Calculated properties

Formula & Space group & Case & Theory & Remark & Result & experiment \\
\hline
AgLaZnIn$_2$ & I$\bar{4}$m2 & - & r2SCAN+SOC & - & density of states within about 0.2 eV of the Fermi level 0.398 states/eV per atom & - \\
chalcopyrite LiInSe2 & I-42d & - & GW (G₀W₀@r2SCAN) & - & calculated smallest direct gap 3.013 eV & LiInSe2 (Pna21): band gap 2.83 eV (300 K, UV-vis-NIR transmission) \\
NbTiSi & P$\bar{6}$2m & - & BLYP & - & volume 16.6 Å³ per atom & - \\
ZnIn$_6$SnN$_8$ & P$\bar{4}$2m & - & rVV10 & - & calculated band gap 0.00 eV & - \\
Pb4Si3C & P3m1 & - & OFR2 & - & volume 26.6 Å³ per atom & - \\
Hf2Mo3Pt & R-3m & on the lattice of Hf2Ta3Pt & r²SCAN & without LO-TO splitting & highest zone-center phonon frequency 247 cm⁻¹ & - \\
In4GaP4Sb & Imm2 & - & PBEsol & doubtful: the gap is so narrow that the bands may be crossed or inverted & calculated band gap 0.04 eV & - \\
Ba$_2$BiNbO$_6$ & C2/m & -0.8% uniaxial strain along [001] & AM05 & - & calculated smallest direct gap 2.093 eV & Ba2BiNbO6 (double perovskite, R-3): smallest direct gap 3.24 eV (film, UV-vis transmission and reflection) \\